Computed values

Within GGA-PBE, Lu [P63/mmc] is found to have a volume of 29.4 Å³ per atom. In experiments on Lu (P63/mmc), the volume is 29.50 Å³/atom (diffraction). PdSe (palladium monoselenide) [P4₂/m, No. 84] was studied in GGA-PBE (remark: doubtful), where its density of states within about 0.4 eV of the Fermi level equals 0.253 states/eV per atom. C1 Ge1 Si2 [P4̄m2, No. 115] was studied in GGA-PBE, where its volume equals 15.3 Å³ per atom. A sheet of LaYGeI2 (+0.75% biaxial strain in its plane) was studied in GGA-PBE (remark: doubtful), where its ionization potential equals 4.87 eV. In6Al2N7Sb [Cm] was studied in GGA-PBE, where its volume equals 16.5 Å³ per atom. Within HSEsol, Br2 Cr1 Ga1 S2 [Pmm2, No. 25] is found to have a net moment of 0.50 μB per atom. Within PW91, cinnabar mercury(II) telluride is found to have a lowest optical phonon at the zone centre (negative if imaginary) of 32.91 cm⁻¹. Within GGA-PBEsol, W4MoN5 [P-6m2] (-1.6% biaxial strain in the (0001) plane) (remark: doubtful) is found to have a density of states within about 0.2 eV of the Fermi level of 0.548 states/eV per atom and an energy relative to the unstrained cell of 11.79 meV/atom. Within GGA-PBE, cubic lead(II) zirconate is found to have a volume of 14.6 Å³ per atom. As measured, PbZrO3 (Pbam) has a volume of 14.27 Å³/atom (100 K, diffraction). wurtzite zinc monosulfide [P6₃mc, No. 186] was studied in SCAN, where its volume equals 19.3 Å³ per atom. As measured, it has a volume of 19.81 Å³/atom (diffraction). LaLu3O6 [P3m1] was studied in GGA-PBEsol, where its mean electron mass equals 1.57 electron masses. Ba2 Bi1 Nb1 O6 [Amm2, No. 38] was studied in GGA-PBE, where its volume equals 17.6 Å³ per atom.